Simulation summary

tetragonal HfBaN2 (P4/nmm, no. 129) by DFT (r2SCAN) → mean surface energy of the equilibrium shape 0.91 J/m², share of the equilibrium shape on its main form of face 47 %, flatness of the equilibrium shape 1.91, elongation of the equilibrium shape 1, sphericity of the equilibrium shape 0.84, formation energy of a 5 nm particle -1.429 eV per atom
monoclinic CuAs2O6 (C2/m, no. 12) by DFT (r2SCAN) → net magnetic moment 0.0 μB/atom
HfAs2O7 (Pa-3) by DFT (r2SCAN) → volume 17 Å³/atom
Ta3Co2Pd2 (I4/mmm) by DFT (r2SCAN) → formation energy -0.3 eV/atom
hexagonal CdOHF (P6_3mc, no. 186) by hybrid DFT (HSE06) → computed band gap 3.9 eV
monoclinic Ti2Bi2O7 (Cc, no. 9) by hybrid DFT (HSE06) → computed band gap 3.8 eV; vs experiment: Ti2Bi2O7 (Fd-3m): band gap = 3.0 eV
monoclinic Sn5O6 (P2_1/c, no. 14) by hybrid DFT (HSE06) → computed least direct gap 2.25 eV, computed band gap with spin-orbit coupling 2.12 eV
orthorhombic GdCsI4 (Pbcm, no. 57) by a calculation of Ce³⁺'s light (PBEsol ΔSCF and a learned potential's force constants) → width of each of Ce³⁺'s two emission bands at 300 K 176 meV